With mBEEF, we obtain for HfZr₂PtSe₈ in P2/m, monoclinic a calculated band gap of 0.79 eV.
With MS-PBEl, we obtain for C2CuN2Se2 in C2/m (at 0.5 GPa) a net magnetic moment of 0.10 μB/atom.
Calculations on Pb₄GeSe₅ in I4, tetragonal with mBEEF yield a mean electron effective mass of 0.26 m_e.
With PBEsol+DMFT, we obtain for WMo2S2Te4 in P3m1 a largest lasting moment of a d shell in the paramagnet of 0.069 μB, a largest instantaneous moment of a d shell of 1.767 μB and a mass enhancement of the quasiparticles of 1.045.
With B3PW91, we obtain for Sb₂STe₂ in P2/m, monoclinic (-2% [010] uniaxial strain) an onset of strong absorption (10 per μm) of 1.402 eV, a reflectance at 589 nm of 60.30 %, a refractive index at 589 nm of 6.297, an extinction coefficient at 589 nm of 3.194, a refractive index at 193 nm of 1.038 and an extinction coefficient at 193 nm of 1.834.
In the lab, FeAl (Pm-3m) shows an ordered moment of 0 μB (for Fe). Calculations on iron monoaluminide (FeAl) in Pnma, orthorhombic with PBEsol+SOC yield a density of states within about 0.4 eV of the Fermi level of 0.782 states/eV per atom, a largest spin moment on one atom of 1.886 μB and a largest orbital moment on one atom, in size of 0.056 μB.
Calculations on MoIrAu in P2₁/m, monoclinic with PBEsol yield a volume of 15.2 Å³/atom.
When S (rhombic α, Fddd) is measured, the density is 2.07 g/cm³ (293 K). With HSE06+D3, we obtain for elemental sulfur (S) in P3₂21, trigonal a lattice constant a of 8.029 Å, a lattice constant c of 4.326 Å, a density of 1.984 g/cm³, a mean distance to the nearest neighbour of 2.041 Å, a shortest distance from S to its first shell of neighbours of 2.039 Å and a longest distance from S to its first shell of neighbours of 2.044 Å.
Calculations on CoPd₂NiGe₈ in C2, monoclinic with MS-B86bl (remark: doubtful: it includes the strain energy of another functional's geometry) yield a formation energy of -0.24 eV/atom.
With SOGGA11, we obtain for MgYCu₂ in P6₃/mmc, hexagonal a volume of 19.9 Å³/atom.
With HSE06, we obtain for LaNiO6Br in P312 (remark: not the ground state; doubtful: two programs disagree under PBEsol) a volume of 12.6 Å³/atom.
Calculations on Fe₅Co₂Ni in I4/mmm, tetragonal with EAM (force field) yield a lowest optical phonon at the zone centre (negative if imaginary) of 78.47 cm⁻¹.
Measurements on Co (P63/mmc) find a transverse speed of sound of 3037 m/s (hcp, polycrystal) and a Debye temperature of 452 K (hcp, 0 K, calorimetric). With r²SCAN, we obtain for α-cobalt metal in P6₃/mmc, hexagonal a transverse speed of sound in a polycrystal of 2.950 km/s and an elastic Debye temperature of 448.4 K.
Calculations on MnIrCoAl in P4₂22, tetragonal with GAM yield a net magnetic moment of 1.17 μB/atom.
Experimentally, SiSe2 (phase not stated) has a formation enthalpy of -177.6 kJ/mol (single crystal, 298.15 K, fluorine combustion calorimetry). Calculations on silicon(IV) selenide (SiSe₂) in P6₃/mmc, hexagonal with BEEF-vdW (remark: doubtful: it relaxed to a cell whose proportions differ from the given one's by over 8%) yield a formation energy of 0.11 eV/atom.
Calculations on Ti2Ru7 in Fmmm with HSE06 yield a calculated band gap of 0.00 eV.